Simulation summary

[r2SCAN+D3(BJ)] ordered CaSn0.75Ge0.25N2 [R-3m], neutral calcium vacancy (V_Ca) (site 1 of 2), 32-atom host supercell: calculated maximum gap around the Fermi energy = 1.954 eV, calculated occupied-unoccupied gap = 0.000 eV
[r2SCAN] Al3PAs2 [P63mc], selenium-on-arsenic substitution (Se_As) (site 1 of 2), 1 in every 16 substituted (remark: doubtful): substitution energy = 0.72 eV
[LDA] ScSnF5 (scandium tin fluoride) [C2/c], neutral fluorine vacancy (V_F) (next to 1 Sc and 1 Sn), 28-atom host supercell: net spin magnetization integrated over the cell = 1 Bohr magnetons, largest local magnetic moment (spin contribution) = 0.202 Bohr magnetons
[rVV10] CaPS3 [R-3], 2D slab, 2 monolayers: cleavage energy E_cl = 0.30 J/m2
[r2SCAN+rVV10] Hf2VS6 (hafnium vanadium sulfide) [R-3], 2D slab, 1 ML: magnetic moment = 0.11 μB per atom
[r2SCAN] CrB-type NiB: a = 2.918 Å, b = 7.311 Å, c lattice constant = 2.963 Å, crystal density = 7.305 g/cm^3, average nearest-neighbor distance = 1.935 Å, mean bond length at the Ni site for 7-fold coordination = 2.143 Å; vs measured: a = 2.925, b = 7.396, c = 2.966 Å (diffraction, on the paper's own axes), density = 7.13 g/cm³ (CrB type)
[PBEsol] intermetallic NbMn8Ru3 [P3m1], neutral niobium-on-manganese antisite (Nb_Mn) (site 1 of 4), 36-atom host supercell: density of states N(E) averaged over approximately E_F ± 0.4 eV = 1.072 states/eV per atom
[r2SCAN] SrMnNiGe2 (strontium manganese nickel germanide) [I-4m2], (100)-oriented surface, 4.1 Å slab: surface energy = 1.07 J/m2
[MS1] K2PdF4 (potassium palladium fluoride) [C2/m], (110)-oriented surface, 15.0 Å slab (remark: doubtful: it includes the strain energy of another functional's geometry): surface energy = 0.32 J/m2
[rev-vdW-DF2] ZnCdHgS3 (zinc cadmium mercury sulfide) [Cc] (remark: doubtful: it includes the strain energy of another functional's geometry): enthalpy of mixing ΔH_mix from the Cmc21 end members Cd2HgS3 and Zn2HgS3 = 1.226 meV atom⁻¹
[PBEsol+DMFT] VCl2I [Amm2]: largest paramagnetic-state d-shell local moment at long times = 1.986 Bohr magnetons, largest unscreened (instantaneous) d-shell local moment = 2.316 Bohr magnetons
[optB86b-vdW] SrMnPdAs2 (strontium manganese palladium arsenide) [I-4m2], (100)-oriented surface, 8.3 Å slab: magnetic moment = 0.44 μB per atom
[HSE06] intermetallic IrCo2Pt [P4/nmm], (100)-oriented surface, 7.4 Å slab (remark: doubtful: the result may owe much to the strain of another method's geometry): largest local magnetic moment (spin contribution) = 2.452 Bohr magnetons
[r2SCAN] InGa3Al2As6 (indium gallium aluminum arsenide) [P1], silicon-on-arsenic substitution (Si_As) (site 6 of 6), 1 in every 12 substituted: substitution energy = 2.15 eV
[EV93] SrZrO3 (strontium zirconium oxide) [Pnma], lutetium-on-strontium substitution (Lu_Sr), 1 in every 8 substituted: calculated maximum gap around the Fermi energy = 4.146 eV, calculated occupied-unoccupied gap = 0.000 eV
[PET-OMAD-S (machine-learned potential)] intermetallic Hf2Ti3Rh [R-3m], neutral titanium vacancy (V_Ti), 24 atoms per supercell, pure elements as reference: E_form = 1.69 eV
[r2SCAN] ZrTi2N [Cmmm], neutral Zr interstitial, 36-atom cell: density of states N(E) averaged over approximately E_F ± 0.4 eV = 0.562 states/eV per atom
[r2SCAN] HgGe2S2 [R-3m], (11-20)-oriented surface, 3.6 Å slab: calculated smallest direct gap = 0.605 eV
[r2SCAN+D3(BJ)] ordered W0.25Mo0.75STe [Cm], antimony-on-tellurium substitution (Sb_Te) (site 4 of 4), 1 in every 16 substituted: a = 27.20 Å, b = 3.358 Å, c lattice constant = 5.796 Å, average of the 3 shortest interatomic distances from the doping site = 2.744 Å, volumetric strain based on volume per atom = -0.706 %
[TM] intermetallic CaZn [R-3m] (remark: doubtful: it includes the strain energy of another functional's geometry): ΔE_f = -0.11 eV/atom
[PBEsol] EuCuSb [P63/mmc], neutral Sb interstitial, 24-atom cell, from the pure elements: E_form = 2.18 eV
[r2SCAN+SOC] Ti3Ta3Ge4 [C2], As substituting for Ge (site 2 of 3), 1 in 12 (remark: doubtful: it includes the strain energy of another functional's geometry): substitution energy = -0.24 eV
[TASK] IrSiTe [P21/c], (010)-oriented surface, 6.3 Å slab: electron affinity = 4.44 eV
[BLYP] Sc4AgAl3 [Pmmm], La substituting for Sc (next to 8 Al), 1 in 16: density of states N(E) averaged over approximately E_F ± 0.4 eV = 0.731 states/eV per atom